| Formula | Symmetry | Case | Theory | Remark | Result | measured |
|---|---|---|---|---|---|---|
| Ba2WO5 | Pnma | Mn_W center, 1 out of 4 | HSE06 | doubtful | calculated widest gap near the Fermi level 0.958 eV | undoped Ba2WO5 (Pnma): band gap = 3.9 eV (powder, UV-vis diffuse reflectance) |
| MoPt2Si2Ge | - | (010) film, about 9 Å thick (on the ordered crystal's own axes), with V for the outermost Si | optB88-vdW | - | density of states within about 0.2 eV of the Fermi level 0.727 states/eV per atom | - |
| fluorite-type PtSn2 | - | Ta_Sn center, 1 out of 16 | TM | doubtful: it includes the strain energy of another functional's geometry | substitution energy 0.73 eV | - |
| LiLuPtGe | F-43m | - | PET-OMAD-S (machine-learned potential) | - | volume 16.4 Å³ per atom | - |
| Na2AuCoO4 | Amm2 | - | HSE06 | not the ground state | net magnetic moment 0.25 μB per atom | - |
| Mg3PdGa2Al3 | P-62m | - | r²SCAN | - | volume 17.7 Å³ per atom | - |
| ScZrZn2 | P4/mmm | Vac_Sc⁰ center, supercell size: 32 atoms | r²SCAN | - | density of states within about 0.4 eV of the Fermi level 0.784 states/eV per atom | - |
| WSSe | Pm | neutral S vacancy (site 2 of 4), 24-atom cell | LDA | - | calculated widest gap near the Fermi level 0.560 eV; calculated gap between filled and empty levels 0.560 eV | WSSe (P3m1): optical gap = 1.89 eV (film, 1 layer, 4 K, reflectance contrast and photoluminescence) |